Calculated properties

tetragonal K5Sr2Bi3 (#139) | PET-OMat-S (machine-learned potential) | lowest Γ-point phonon frequency excluding acoustic modes (imaginary reported as negative): 26.67 1/cm
Hf3Se5Te, sheet, -0.8% uniaxial strain along the shortest lattice vector | HSE06@PBE | EA: 4.52 eV
chalcopyrite CuAlS2 (I-42d), +2% uniaxial strain along [100] | GGA-PBE | directionally averaged hole effective mass (harmonic mean): 0.730 mₑ | strain-induced change in total energy: 1.388 meV per atom | σ (uniaxial, tension positive): 1.248 GPa [experiment: unstrained CuAlS2 (I-42d): hole mass 1.1 m_e (single crystal, heavy holes, topmost valence band V1, from exciton translation mass 1.0-1.3, exciton reflectivity analysis)]
hexagonal TaLiS2 (#194) | GGA-PBEsol | heat of formation: -1.13 eV atom⁻¹
trigonal Mo4S5Se3 (#156), -2% biaxial strain parallel to (0001) | GFN1-xTB (tight binding) (remark: doubtful: it relaxed to a cell whose proportions differ from the given one's by over 8%) | calculated band gap: 0.08 eV
Ca2VSi2O8 (P4bm) | PBE+U | heat of formation: -3.14 eV atom⁻¹
orthorhombic K4PbI6 (#55) | LDA | calculated band gap: 3.04 eV
LaY (P3m1) | GGA-PBE | mean atomic volume: 34.7 Å³ per atom
monoclinic Mg2Cd6S3Se5 (#8), +2% biaxial (001) strain at constant perpendicular cell length | GGA-PBE | directionally averaged hole effective mass (harmonic mean): 0.347 mₑ | strain-induced change in total energy: 6.326 meV per atom | average in-plane normal stress (+ tensile, − compressive): 1.971 GPa
hexagonal TaTi4N5 (#187) | GGA-PBEsol | mean atomic volume: 9.8 Å³ per atom
trigonal Se (#152) | PBE+D4+SOC | mean atomic volume: 24.4 Å³ per atom [experiment: volume 26.10 Å³/atom (diffraction)]
hexagonal TaB2 (#194) | r²SCAN+rVV10 | bulk modulus K: 298 GPa [experiment: TaB2 (AlB2-type hexagonal, P6/mmm): bulk modulus 336.3 GPa (powder, equation of state from high-pressure X-ray diffraction)]
WMo3S3Te5 (Pm), +1.6% biaxial strain in the (001) plane | GGA-PBE | directionally averaged hole effective mass (harmonic mean): 1.430 mₑ
α-LiH2N (#82) | PBEsol+SOC | mean atomic volume: 7.7 Å³ per atom [experiment: volume 8.15 Å³/atom (diffraction)]
trigonal Sn3SiC2 (#156) | GGA-PBEsol | density of electronic states g(E) within roughly 0.2 eV on either side of the Fermi level: 0.321 states/eV per atom
inverse perovskite Sc3AlC, keeping the Sc3GaC lattice | WC (remark: doubtful) | density of electronic states g(E) within roughly 0.2 eV on either side of the Fermi level: 0.215 states/eV per atom
monoclinic CaBAs (#12), -3.6% biaxial (001) strain at constant perpendicular cell length | r²SCAN | density of electronic states g(E) within roughly 0.2 eV on either side of the Fermi level: 0.683 states/eV per atom | strain-induced change in total energy: 20.34 meV per atom | average in-plane normal stress (+ tensile, − compressive): -4.407 GPa
Hg2Zn4Se3Te3 (P3m1) | GGA-PBEsol (remark: doubtful) | C44: 16.80 GPa | Hill-averaged Poisson ratio: 0.344 | longitudinal wave velocity of the polycrystalline aggregate: 3.393 km/s | aggregate shear-wave velocity V_S: 1.655 km/s | elastic Debye temperature θ_D: 184.2 K
rhombohedral C3Si2 (#160) | GGA-PBEsol (remark: without LO-TO splitting) | highest phonon wavenumber at q = 0 (without LO–TO splitting): 1107 1/cm
Pt2SbAs (P-6m2), -2% biaxial strain in the (0001) plane | GGA-PBE | calculated band gap: 0.00 eV
GaScAl2O6 (Imm2) | SevenNet-l3i5 (machine-learned potential) | mean atomic volume: 9.6 Å³ per atom
tetragonal TiCo2Al (#123) | GGA-PBEsol | density of electronic states g(E) within roughly 0.2 eV on either side of the Fermi level: 0.697 states/eV per atom | mean magnitude of the group velocity on the Fermi surface: 2.809 10⁵ m/s
orthorhombic In2Al2AsSb3 (#25) | GGA-PBE | calculated band gap: 0.36 eV
TiMoCN (R3m) | PW91 (remark: doubtful: it includes the strain energy of another functional's geometry) | heat of formation: -0.91 eV atom⁻¹